First-principles data

| crystal | space group | system | expt. | functional | remark | result |
|---|---|---|---|---|---|---|
| VFeCoSi | F-43m | - | - | optB88-vdW+SOC | - | density of states within about 0.2 eV of the Fermi level 0.549 states/eV per atom; largest spin moment on one atom 1.020 μB; largest orbital moment on one atom, in size 0.023 μB |
| zinc-blende beryllium selenide | F-43m | ε_biax = -1.2% in the (111) plane | BeSe (F-43m): highest zone-centre phonon 501 cm⁻¹ (film, Raman scattering) | GFN1-xTB (tight binding) | without LO-TO splitting | highest zone-center phonon frequency 573 cm-1 |
| Ru2Ni2GeSi | P4mm | - | - | PBEsol+DMFT | - | largest lasting moment of a d shell in the paramagnet 0.432 μB; largest instantaneous moment of a d shell 1.532 μB; mass enhancement of the quasiparticles 1.528 |
| B5N2P2As | R3m | - | - | DFT-r2SCAN | - | hole mass (harmonic mean over directions) 0.312 m_e |
| AlBN2 | Pm | at p = 5 GPa | - | rev-vdW-DF2 | without LO-TO splitting | highest zone-center phonon frequency 1347 cm-1 |
| KRhSe2 | P-3m1 | - | - | DFT-PBEsol | - | bulk modulus 59 GPa |
| YInCu2Te4 | P2/m | - | - | DFT-r2SCAN | - | computed band gap 0.15 eV |
| Ba3In2O6 | I4/mmm | - | volume 17.29 Å³/atom (diffraction) | PET-MAD-S 1.6 (machine-learned potential) | - | volume 17.4 Å³/atom |
| Sr2Li2HfSe5 | C2/m | ε_biax = -1% in the (001) plane | - | DFT-HSE06 | - | volume 24.2 Å³/atom |
| PbGeO4 | Pnc2 | keeping the SnGeO4 lattice | - | N12-SX | - | computed band gap 2.58 eV |
| Zn6S2SeTe3 | P3m1 | - | - | DFT-PBEsol | - | computed smallest direct gap 0.285 eV |
| SrCaMg2 | C2/m | - | - | DFT-HSE06 | - | density of states within about 0.4 eV of the Fermi level 0.722 states/eV per atom |
| GaAl3N4 | P3m1 | uniaxially strained by +2.4% along [0001] | - | PET-MAD-S 1.6 (machine-learned potential) | - | energy relative to the unstrained cell 6.431 meV/atom; uniaxial stress, positive in tension 8.103 GPa |
| HfPtGa | P63/mmc | - | - | DFT-PBEsol | - | formation energy -0.90 eV/atom |
| HfNb2Al | P4/mmm | - | - | MS0 | - | volume 18.0 Å³/atom |
| HfSn2PtS8 | C2/m | ε_biax = +3% in the (100) plane | - | DFT-HSE06 | - | lattice constant a 12.37 Å; lattice constant b 7.607 Å; lattice constant c 7.339 Å; density 5.105 g/cm³; mean distance to the nearest neighbour 2.455 Å; shortest distance from Sn to its first shell of neighbours 2.543 Å |
| Ce2N2Se | P-3m1 | (0001) in-plane biaxial strain of -3%, no out-of-plane cell relaxation | - | r²SCAN+rVV10+SOC | - | computed band gap 0.99 eV |
| KCaCO3F | P-6m2 | - | - | GW (G₀W₀@r²SCAN) | - | computed band gap 7.20 eV |
| SrAlZn2Si2 | P-3m1 | on the lattice of SrMgZn2Si2 | - | DFT-r2SCAN | - | resistivity times mean free path, ρλ (along c) 71.45 10⁻¹⁶ Ω m² |
| AlGaPBi | Cc | - | - | DFT (LDA) | - | formation energy -0.21 eV/atom |
| wurtzite BeS | P63mc | at 1.5 GPa | - | DFT-r2SCAN | - | change in volume -1.493 % |
| CaPdZnGa2 | I-4m2 | - | - | DFT-r2SCAN | - | resistivity times mean free path, ρλ (along c) 11.46 10⁻¹⁶ Ω m² |
| BaCaAs2 | P-6m2 | - | - | DFT-PBEsol | - | formation energy -1.08 eV/atom |
| LaNi2PC | Cmcm | - | - | PET-MAD-S 1.6 (machine-learned potential) | - | bulk modulus 129 GPa |
| Cs3Rb3Au2Br4 | C2/m | - | - | DFT-PBEsol | - | bulk modulus 12 GPa |
| Li2NaInCl6 | R3 | ε_biax = -2.4% in the (10-10) plane | - | PET-OMat-S (machine-learned potential) | - | energy relative to the unstrained cell 3.494 meV/atom; mean in-plane stress, positive in tension -1.048 GPa |
| HfPtNiAl | F-43m | - | - | SevenNet-l3i5 (machine-learned potential) | - | lowest optical phonon at the zone centre (negative if imaginary) -75.30 cm⁻¹ |
| Pd2CuZn | P4mm | - | - | DFT-PBEsol | - | bulk modulus 171 GPa |
| Ge2Si | I4_1/amd | ε_biax = +1% in the (110) plane | - | DFT (LDA) | - | computed smallest direct gap 0.408 eV |
| K2VI3F | Immm | - | - | PET-OMat-S (machine-learned potential) | - | volume 33.6 Å³/atom |
| Ce3Ni2O6 | I4/mmm | - | - | DFT-PBEsol | - | lattice constant a 3.857 Å; lattice constant c 18.26 Å; density 7.746 g/cm³; mean distance to the nearest neighbour 2.121 Å |
| GdLuCo2Si2 | Imma | - | - | DFT-HSE06 | - | density of states within about 0.4 eV of the Fermi level 0.316 states/eV per atom; spin polarisation near the Fermi level 21.89 %; largest spin moment on one atom 7.204 μB |